{"compound": "La2MgP2", "space_group": "I4/mmm", "method": "r2SCAN", "formation energy [eV per atom]": -1.32}
{"compound": "PtSiS", "space_group": "Pca2_1", "method": "r2SCAN", "computed least direct gap [eV]": 1.91}
{"compound": "GaAlN2", "space_group": "Pmc2_1", "method": "PBE", "magnetic moment [μB per atom]": 0.00}
{"compound": "SrCO3", "space_group": "Pmmn", "method": "PBE", "formation energy [eV per atom]": -2.23, "measured": "SrCO3 (strontianite, Pnma): formation enthalpy = -1218 kJ/mol (298 K)"}
{"compound": "HfBeC", "space_group": "P6_3/mmc", "method": "rev-vdW-DF2", "volume [Å³ per atom]": 10.0}
{"compound": "MnS2O7", "space_group": "C2", "method": "HSE06", "band gap by HSE06 [eV]": 6.36}
{"compound": "Cs2TeCl4F2", "space_group": "I4/mmm", "method": "the RPA on the volume (on PBEsol's orbitals)", "volume by the RPA [Å³ per atom]": 29.22}
{"compound": "KLaP2S6", "space_group": "Pc", "method": "r2SCAN", "magnetic moment [μB per atom]": 0.00}
{"compound": "Cr3V16O18F2", "space_group": "P-1", "method": "r2SCAN+U", "formation energy [eV per atom]": -2.10}
{"compound": "LaCuSiS4", "space_group": "I-4", "method": "r2SCAN", "volume [Å³ per atom]": 21.6}
{"compound": "LuVGe", "space_group": "P4/nmm", "method": "r2SCAN", "remark": "the magnetic order is undecided", "largest atomic moment [μB]": 0.16, "magnetisation [T]": 0.13, "size of the spin polarisation at Fermi level [%]": 40, "lead of parallel spins over the best other order [meV per magnetic atom]": 2}
{"compound": "Cs2MoICl5", "space_group": "C2", "method": "r2SCAN+U+rVV10", "magnetic moment [μB per atom]": 0.00}
{"compound": "Sr2GeTcO6", "space_group": "P6_3/mmc", "method": "r2SCAN", "magnetic moment [μB per atom]": 0.00}
{"compound": "GaAsO3", "space_group": "R-3", "method": "r2SCAN+rVV10", "magnetic moment [μB per atom]": 0.00}
{"compound": "RaTiO3", "space_group": "P6_3/mmc", "method": "r2SCAN", "density [g/cm³]": 6.91, "cohesive energy [eV/atom]": 6.13}
{"compound": "RbGeO(PO4)", "space_group": "Pna21", "method": "r2SCAN", "electronic permittivity by r2SCAN": 2.89}
{"compound": "VBO3", "space_group": "Pnma", "method": "PBE", "density [g/cm³]": 3.88, "energy above competing phases [meV/atom]": 47, "cohesive energy [eV/atom]": 6.48, "states at Fermi level [per eV per atom]": 0.17}
{"compound": "BaPb(OH)6", "space_group": "P3", "method": "r2SCAN", "computed band gap [eV]": 3.04}
{"compound": "Al6CrGeO11(OH)3", "space_group": "P1", "method": "r2SCAN+U", "volume [Å³ per atom]": 8.0}
{"compound": "Ni3Mn2TeO8", "space_group": "R-3m", "method": "r2SCAN+U", "computed band gap [eV]": 1.14}
{"compound": "Ca2CoSi2O7", "space_group": "P-421m", "method": "HSE06", "mean altermagnetic splitting in HSE06 [eV]": 0.000}
{"compound": "zircon-type LuCrO4", "method": "PBE", "magnetic moment [μB per atom]": 0.17}
{"compound": "Y2Be2O5", "space_group": "Pc", "method": "r2SCAN", "volume [Å³ per atom]": 10.9}
{"compound": "LiMnF4", "space_group": "P1", "system": "gap: HSE06, wavelength: 589, thickness: 500", "method": "r2SCAN+U", "computed Kane energy of the transition across the least direct gap [eV]": 0.00}
{"compound": "AgHgSI", "space_group": "P2/m", "method": "r2SCAN+rVV10", "magnetic moment [μB per atom]": 0.00}
{"compound": "NdFe2SiC", "space_group": "Cmcm", "system": "spin polarisation off", "method": "PBE", "volume [Å³ per atom]": 13.9}
{"compound": "Rb2MnF6", "space_group": "P-3m1", "method": "PBE", "volume [Å³ per atom]": 17.0, "measured": "Rb2MnF6 (Fm-3m): volume = 16.64 Å³/atom (diffraction)"}
{"compound": "CrReO4", "space_group": "C2/m", "method": "r2SCAN+U", "magnetic moment [μB per atom]": 0.00}
{"compound": "LiNiBr3", "space_group": "R3c", "method": "r2SCAN+U+rVV10", "volume [Å³ per atom]": 21.8}
{"compound": "AgYSe2", "space_group": "R-3m", "method": "r2SCAN", "formation energy [eV per atom]": -1.40}
{"compound": "KCdAs", "space_group": "P6_3/mmc", "method": "r2SCAN", "computed band gap [eV]": 0.22}
{"compound": "CaAu2Zn", "space_group": "Cmcm", "method": "r2SCAN", "shear modulus [GPa]": 27, "Young's modulus [GPa]": 72}